DFT results

## NaTlBr₄ (P2₁2₁2₁)
r²SCAN+rVV10 results
mean atomic volume: 31.5 Å³/atom

## Mn₂CdSn (I4/mmm)
r²SCAN+rVV10 results
mean atomic volume: 17.8 Å³/atom

## ZrNi₃P (I4/mmm)
r²SCAN+rVV10 results
mean atomic volume: 12.8 Å³/atom

## CaAlGe3 (P-3m1)
r²SCAN results
mean atomic volume: 22.5 Å³/atom

## magnesium tetraborate (P6₁22)
r²SCAN+rVV10 results
mean atomic volume: 7.6 Å³/atom

## MgScAlSe4 (Imma)
r²SCAN results
mean atomic volume: 23.3 Å³/atom

## SrRh₂Ge₄ (P6₃/mmc)
r²SCAN results
mean atomic volume: 19.2 Å³/atom

## La3V4O12 (P21/m)
r²SCAN results
mean atomic volume: 11.9 Å³/atom

## Cs₃MgInSn₃ (P2₁/m)
r²SCANh results
mean atomic volume: 46.6 Å³/atom

## LiSr₂HgSnBi (P3m1)
r²SCAN results
mean atomic volume: 30.1 Å³/atom

## MnCo₂CuInSi (P4mm)
r²SCAN results
mean atomic volume: 12.8 Å³/atom

## LuFeBC (Pmc2₁)
r²SCAN results
mean atomic volume: 12.2 Å³/atom

## NiVO(AsO₄) (C2/c)
r²SCAN+U results
mean atomic volume: 11.7 Å³/atom

## Ga₂ReN₃ (Cmc2₁)
r²SCAN results
mean atomic volume: 11.5 Å³/atom

## SrSnO (P2₁/m)
r²SCAN results
mean atomic volume: 23.6 Å³/atom

## WC-type tantalum monoarsenide
PBEsol results
mean atomic volume: 17.0 Å³/atom

## TbTiVN₄ (P2₁2₁2₁)
r²SCAN results
mean atomic volume: 12.8 Å³/atom

## CdSnGe₂Te₄ (P4/mmm)
r²SCAN+rVV10 results
mean atomic volume: 27.8 Å³/atom

## La2CdS4 (I-42d)
r²SCAN results
mean atomic volume: 23.8 Å³/atom

## Cr2Be (I4/mcm)
r²SCAN results
mean atomic volume: 11.9 Å³/atom

## vanadium(IV) oxide(M1), no spin
r²SCAN results
mean atomic volume: 9.7 Å³/atom
experimental value: VO2 (P21/c): volume = 9.79 Å³/atom (diffraction)

## AlTi2N3 (P4/mmm)
r²SCAN results
mean atomic volume: 9.2 Å³/atom

## CaY₂HfSe₆ (C2)
r²SCAN results
mean atomic volume: 28.6 Å³/atom

## LuBi₂Pa₃O₁₂ (C2/m)
HSE06 results
mean atomic volume: 13.3 Å³/atom

## Mo₈O₂₁ (C2)
HSE06 results
mean atomic volume: 14.9 Å³/atom

## SrCuAs (P6₃/mmc)
r²SCAN+U results
mean atomic volume: 22.4 Å³/atom

## GeBPO₅ (P1)
r²SCAN+rVV10 results
mean atomic volume: 11.3 Å³/atom

## ScRu2Ge (Fm-3m)
r²SCAN results
mean atomic volume: 14.6 Å³/atom

## CaNF (P-1)
r²SCAN results
mean atomic volume: 13.8 Å³/atom

## Er(OH)Se (Pnma)
r²SCAN+rVV10 results
mean atomic volume: 14.4 Å³/atom

## Mn₂VTe₅ (P-1)
r²SCAN+rVV10 results
mean atomic volume: 25.8 Å³/atom

## Sr4SnO5 (P-1)
r²SCAN results
mean atomic volume: 17.4 Å³/atom